Calculations on C4H8N10O8 [P-1, No. 2] (-0.8% biaxial strain in the (010) plane) with HSE06+D3(BJ) yield a calculated band gap of 3.69 eV.
Calculations on intermetallic Ni9ZnBi2 [P4/mmm, No. 123] with HSE yield a density of states within about 0.4 eV of the Fermi level of 0.293 states/eV per atom, a spin polarisation near the Fermi level of -12.50 % and a largest spin moment on one atom of 0.876 μB.
With r²SCAN+D3(BJ), we obtain for TiZrPtS6 [P3m1] (at 3 GPa) a change in volume of -6.321 %.
With HSE, we obtain for Co2AgAl [P4/mmm] (on the lattice of Co2CuAl) (remark: doubtful: it relaxed to a cell whose proportions differ from the given one's by over 8%) a net moment of 0.84 μB per atom.
Calculations on Pt8Ge [I4/mmm] with optB86b-vdW yield a volume of 15.4 Å³ per atom.
Calculations on Al2SeS [P21/m, No. 11] (on the lattice of Ga2SeS) with MS-PBEl yield a hole mass (harmonic mean over directions) of 0.596 m_e.
With optPBE-vdW, we obtain for Cu3Au-type PtNi3 (+1.5% uniaxial strain along [110]) a density of states within about 0.2 eV of the Fermi level of 1.681 states/eV per atom, a mean Fermi velocity of 2.425 10⁵ m/s, a spin polarisation near the Fermi level of -66.42 %, a largest spin moment on one atom of 0.706 μB, an energy relative to the unstrained cell of 1.862 meV/atom and a uniaxial stress, positive in tension of 3.168 GPa.
With HISS, we obtain for the cadmium mercury sulfide CdHg3S4 [P-43m, No. 215] (on the lattice of MgHg3S4) a calculated smallest direct gap of 1.287 eV and a hole mass (harmonic mean over directions) of 0.249 m_e.
With HSE, we obtain for Ti2V4Pd3 [Fmm2] (+1.5% shear strain between [010] and [001]) a calculated band gap of 0.00 eV.
With r²SCAN, we obtain for Ga2Al3PAs4 [Imm2, No. 44] an energy of formation of -0.57 eV per atom.
Calculations on Al3P2As [C2/m, No. 12] (C2/m order) with HSE (remark: doubtful: it includes the strain energy of another functional's geometry) yield an energy of formation of -0.33 eV per atom.
As measured, ZrO2 (monoclinic, P21/c) has a smallest direct gap of 5.3 eV (electron energy loss spectroscopy). Calculations on antipolar orthorhombic zirconium dioxide with evGW0@PBEsol yield a calculated smallest direct gap of 5.670 eV.
Calculations on Cs2SiH6 [Fm-3m, No. 225] with GGA-PBEsol yield a shear modulus (Hill average) of 9.54 GPa, a Young's modulus (Hill average) of 24.56 GPa, an elastic constant C11 of 30.97 GPa, an elastic constant C12 of 13.31 GPa and an elastic constant C44 of 10.05 GPa.
With GGA-PBEsol, we obtain for SiW2AlC2 [P63/mmc] a density of states within about 0.4 eV of the Fermi level of 0.409 states/eV per atom.
With r²SCAN, we obtain for intermetallic Hf5Zr3Pt2Cu2 [Cm, No. 8] a shortest distance from Cu to its first shell of neighbours of 2.826 Å and a longest distance from Cu to its first shell of neighbours of 3.261 Å.
Calculations on CoNiAl4O8 [F-43m] with revTPSS (remark: not the ground state; doubtful: it includes the strain energy of another functional's geometry) yield an energy of formation of -2.37 eV per atom.
With r²SCAN, we obtain for the aluminum titanium bismuth oxide AlTi2BiO6 [I4mm, No. 107] a volume of 13.5 Å³ per atom.
With GGA-PBEsol, we obtain for the rubidium magnesium cadmium fluoride Rb2MgCdF6 [Fm-3m, No. 225] (-2% biaxial strain in the (001) plane) (remark: doubtful: two programs disagree under PBEsol) a hole mass (harmonic mean over directions) of 5.469 m_e.
Calculations on intermetallic Mg3Sc2Co2 [C2/m, No. 12] (-2.4% uniaxial strain along [001], other dimensions held) with GGA-PBEsol yield a density of states within about 0.2 eV of the Fermi level of 0.698 states/eV per atom, an energy relative to the unstrained cell of 3.134 meV/atom and a uniaxial stress, positive in tension of -2.308 GPa.
With mBEEF, we obtain for intermetallic VCo3 [I4/mmm, No. 139] (remark: doubtful: it includes the strain energy of another functional's geometry) an energy of formation of -0.18 eV per atom.
With r²SCAN, we obtain for the zinc magnesium sulfide Zn3MgS4 [Cmmm, No. 65] an energy of formation of -0.91 eV per atom.
Calculations on sulfuryl chloride (SO2Cl2) [Fdd2, No. 43] (at 1 GPa) with rev-vdW-DF2 (remark: doubtful: it relaxed to a cell whose proportions differ from the given one's by over 8%) yield a hole mass (harmonic mean over directions) of 4.159 m_e.
With rev-vdW-DF2, we obtain for intermetallic TiPt2Al [P4/mmm, No. 123] a density of states within about 0.2 eV of the Fermi level of 0.729 states/eV per atom and a mean Fermi velocity of 3.494 10⁵ m/s.
With r²SCAN+rVV10, we obtain for MnSi6 [Cmcm] (on the lattice of MnAl6) a density of states within about 0.4 eV of the Fermi level of 0.461 states/eV per atom, a spin polarisation near the Fermi level of 2.63 % and a largest spin moment on one atom of 2.776 μB.